TeSe (P2), Sb substituting for Te (next to 2 Se), 16.7% Sb; r²SCAN+D3(BJ) (remark: doubtful); lattice constant c 7.634 Å
NiO(101) slab (P42/mmc), 7.3 Å thick; rigid-ion Morse (force field); surface energy 0.90 J/m²
CoSi2, (111) film, about 9 Å thick, with Ta for the outermost Si; r²SCAN; density of states within about 0.2 eV of the Fermi level 0.432 states/eV per atom
SnC(001) slab (Pnnm), 7.1 Å thick; GGA-PBE (remark: doubtful: it includes the strain energy of another functional's geometry); surface energy 0.44 J/m²
Cs2BrI (P4/mmm), (110) surface, 9.3 Å film; GGA-PBE; ionization potential 5.00 eV
CdZn2Te3(11-20) slab (P3m1), 6.5 Å thick; PBE0@PBE; calculated band gap 2.89 eV
rock-salt ThN(001) slab (Fm-3m), 5.1 Å thick; r²SCAN; surface energy 1.29 J/m²
rutile (TiO2), (100) facet, 6.9 Å thick; revPBE (remark: doubtful: it includes the strain energy of another functional's geometry); surface energy 0.60 J/m² [measured: TiO2 (rutile, P42/mnm): mean surface energy 2.2 J/m² (calorimetry)]
HfSeTe (P3m1), 2D sheet, 1L; LDA; density of states within about 0.2 eV of the Fermi level 0.239 states/eV per atom
ordered Mo0.25W0.75S2 (Imm2), vanadium replacing W (site 1 of 2), 1-in-6 replacement; PBE+D3(BJ); substitution energy -0.10 eV
LaBiO3 (R3c), Pb_Bi defect, 1-in-6 replacement; GGA-PBEsol; substitution energy 1.22 eV
InN, (110)-oriented slab, thickness ≈ 8 Å; GGA-PBEsol; density of states within about 0.2 eV of the Fermi level 0.234 states/eV per atom
TaTi3Si4 (Pmmm), neutral Ti_Ta defect, vs. pure elements, 32 atoms/cell; LAK (remark: doubtful: it includes the strain energy of another functional's geometry); formation energy -0.62 eV
LiCrRu2(110) slab (Fm-3m), 4.1 Å thick; r²SCAN (remark: doubtful: it includes the strain energy of another functional's geometry); surface energy 2.14 J/m²
Na2Cd3S4 (P-43m), Mg_Na defect (site 2 of 2), 1-in-8 replacement; GGA-PBEsol; substitution energy 0.03 eV
rock-salt PbS (Fm-3m), (001) surface, 14.6 Å film; LDA; ionization potential 4.43 eV [measured: PbS (Fm-3m): ionisation energy 5 eV (photoemission threshold)]
Ag6AsPS6 (R3); PET-OMat-S (machine-learned potential) (remark: doubtful: it relaxed to a cell whose proportions differ from the given one's by over 8%); transverse speed of sound in a polycrystal 1.089 km/s; elastic Debye temperature 130.0 K
Ag2CuSn(100) slab (Pmn21), 6.9 Å thick; GGA-PBEsol; mean distance to the nearest neighbour 2.789 Å; distance between the film's outermost nuclei 4.941 Å; shortest distance between two atoms 2.734 Å
kyanite (Al2SiO5) (P-1), neutral V_Al defect (site 4 of 4), vs. pure elements, 32 atoms/cell; r²SCAN+D4 (remark: doubtful: it includes the strain energy of another functional's geometry); formation energy 13.18 eV
Ga2AsI (Cm); r²SCAN+D3(BJ); density of states within about 0.4 eV of the Fermi level 0.141 states/eV per atom
Ge2Sc2Te5 (P-3m1); r²SCAN (remark: doubtful: it includes the strain energy of another functional's geometry); formation energy -0.75 eV per atom
NiTiO2Br2 (Pmm2), 2D sheet, 2L; rev-vdW-DF2 (remark: doubtful); work function 6.19 eV
Ti2CN (P4/mmm), Sn_Ti defect (next to 2 C and 4 N), 1-in-16 replacement; PET-MAD-S 1.6 (machine-learned potential); substitution energy 5.86 eV
ordered Hf0.5Ti0.5O2, (100)-oriented slab, thickness ≈ 8 Å; HSE06; electron affinity 3.26 eV
BaCa5 (C2/m); GGA-PBE; volume 45.3 Å³ per atom
ordered In0.4Al0.6P(100) slab (Imm2), 6.0 Å thick; HSE06; electron affinity 4.73 eV
TaSiC2 (R3m); GGA-PBE (remark: doubtful: it includes the strain energy of another functional's geometry); formation energy 0.06 eV per atom
Mg6SeSTe4 (C2/m), neutral S_i defect, vs. pure elements, 36 atoms/cell; r²SCAN (remark: doubtful: it includes the strain energy of another functional's geometry); formation energy 0.59 eV
ordered Hf0.5Zr0.5N(11-20) slab (P-6m2), 6.3 Å thick; GGA-PBE; density of states within about 0.2 eV of the Fermi level 0.552 states/eV per atom
La4Ti3O12 (R-3), Zr_La defect (6-fold site), 1-in-8 replacement; HSE06+D3(BJ); calculated widest gap near the Fermi level 3.180 eV; net spin moment of the cell 1 μB; largest spin moment on one atom 0.520 μB [measured: La4Ti3O12 (R-3): optical gap 3.9 eV (at an unstated temperature, from a diffuse-reflectance Tauc plot, on a powder)]
ZrTi3Si4 (Pm), V substituting for Ti (site 3 of 3), 8.33% V; GGA-PBE; density of states within about 0.4 eV of the Fermi level 0.434 states/eV per atom
perovskite MgGeO3; GGA-PBEsol; calculated smallest direct gap 3.003 eV [measured: MgGeO3 (Pbca): optical gap 5.68 eV (polycrystal, 295 K, diffuse reflectance)]